First-principles data

HSE06 hybrid DFT predicts that BaPbSn2O6 (No. 146) has a computed band gap of 3.83 eV.

a learned potential, quasi-harmonic to first order, on a structure that the potential relaxed and DFT didn't predicts that W3Pt (No. 11) has a mean linear thermal expansion at 300 K by a learned potential of 5.1 10⁻⁶/K, a mean linear thermal expansion from 300 to 1000 K by a learned potential of 5.3 10⁻⁶/K, a mean Grüneisen parameter at 300 K by a learned potential of 1.89 and a thermal pressure coefficient at 300 K by a learned potential of 4.82 MPa/K.

DFT (PBE) predicts that TaCuZn (Imma) has a net moment of 0.13 μB/atom.

r2SCAN meta-GGA predicts that HfZrN2S (No. 156) has a density of 7.60 g/cm³, an energy above competing phases of 14 meV/atom and a cohesive energy of 6.89 eV/atom.

HSE06 hybrid DFT gives InGaS3 (No. 36) a computed band gap of 2.77 eV. When InGaS3 (P61) is measured, the band gap is 2.73 eV (imaging spectroscopic ellipsometry).

HSE06 with spin-orbit coupling gives Li2CaPb (Fm-3m) a band gap by HSE06 with spin-orbit coupling of 0.00 eV, an inversion energy by HSE06 (negative if inverted) of -0.28 eV and a topological band gap by HSE06 of 0.00 eV.

DFT (PBEsol) predicts that HfCuSn (P63mc) has a phonon-limited resistivity at 300 K along the best direction of 16.59 μΩ cm, a ratio of the highest to the lowest resistivity by direction of 3.98, a phonon-limited resistivity at 77 K by Ziman's formula of 6.26 μΩ cm, a rise of the phonon-limited resistivity with temperature at 300 K of 0.35 % per K, a Drude lifetime of the electrons at 300 K of 14.9 fs and a plasma energy in PBEsol of 3.14 eV.

PBEsol with the coupling to phonons gives Zr3Zn (No. 123) a Sommerfeld coefficient γ of 16.97 mJ/(mol K²).

r2SCAN+rVV10 gives CsNaSb2S4 (No. 13) a computed band gap of 1.67 eV.

r2SCAN+rVV10 gives Ba2AsCl (No. 166) a computed least direct gap of 1.28 eV.

HSE06 hybrid DFT predicts that Ba2SrO3 (I4/mmm) has a computed least direct gap of 3.53 eV.

r2SCAN meta-GGA gives TaO(PO4) (No. 9) an electronic permittivity of 3.68, a lowest optical vibration at Γ of 50 cm⁻¹, a highest vibration at Γ, with the longitudinal shift of 1241 cm⁻¹ and a mean frequency of the polar vibrations of 59 cm⁻¹.

r2SCAN+U gives Tl2NiPtO6 (R3) a largest atomic moment of 1.68 μB, a magnetisation of 0.00 T and a lead of parallel spins over the best other order of -6 meV per magnetic atom.

r2SCAN meta-GGA predicts that LiScS2 (No. 65) has an electronic permittivity of 6.89, a lowest optical vibration of 90 cm⁻¹, a highest vibration at Γ, with the longitudinal shift of 438 cm⁻¹, a largest principal refractive index of 2.66 and a largest principal Born charge of Sc of 5.04 e.

PBEsol, quasi-harmonic to first order gives AlGe3Si6 (No. 119) a mean linear thermal expansion at 300 K by PBEsol of 2.7 10⁻⁶/K, a mean linear thermal expansion from 300 to 1000 K by PBEsol of 3.6 10⁻⁶/K, a mean Grüneisen parameter at 300 K by PBEsol of 0.38, a thermal expansion along a at 300 K by PBEsol of 2.6 10⁻⁶/K, a thermal expansion along b at 300 K by PBEsol of 2.6 10⁻⁶/K and a thermal expansion along c at 300 K by PBEsol of 2.8 10⁻⁶/K.

r2SCAN+rVV10 predicts that PdCdAs (No. 216) has a net moment of 0.00 μB/atom.

r2SCAN+rVV10 with independent particles and HSE06's gap, at 589 nm predicts that SnF3 (No. 148) has a birefringence at 589 nm, if that lies below the direct gap of 0.026 and a refractive index at 589 nm, if that lies below the direct gap of 1.69.

r2SCAN meta-GGA predicts that SrCaTi2O6 (No. 63) has a net moment of 0.00 μB/atom.

linear response in PBEsol predicts that HfTcSb (I4/mmm) has an electron-phonon coupling λ of 0.40.

r2SCAN+rVV10 predicts that NbTe3 (No. 11) has a width of the hyperbolic range of photon energy of 0.26 eV, a chroma C* of 6, a lightness L* of 70, a redness a* of 2, a yellowness b* of -6 and a least plasma energy over polarisations of 1.06 eV.

r2SCAN meta-GGA gives the FeNiSi2 (100) surface (No. 4) (no spin) a surface energy of 1.75 J/m2.

Boltzmann equation in r2SCAN predicts that PbDyBiS4 (Pnma) (temperature: 300) has a mean lattice thermal conductivity at 300 K by the Boltzmann equation in r2SCAN of 0.74 W/(m K), a lattice thermal conductivity in its worst direction at 300 K by the Boltzmann equation in r2SCAN of 0.52 W/(m K), a ratio of the best direction's lattice thermal conductivity to the worst's at 300 K by the Boltzmann equation in r2SCAN of 2.20, a mean width of the phonons, as a share of their frequency, in r2SCAN at 300 K of 6.0 % and a share of the lattice thermal conductivity that is tunnelling between modes in r2SCAN at 300 K of 31 %.

DFT (PBEsol) predicts that RaBaPt (No. 160) has a logarithmic mean energy of the phonons that couple of 5.9 meV and a product of λ and the phonons' mean square energy of 7 meV².

r2SCAN+rVV10 predicts that Na2LiPO4 (No. 121) has a net moment of 0.00 μB/atom.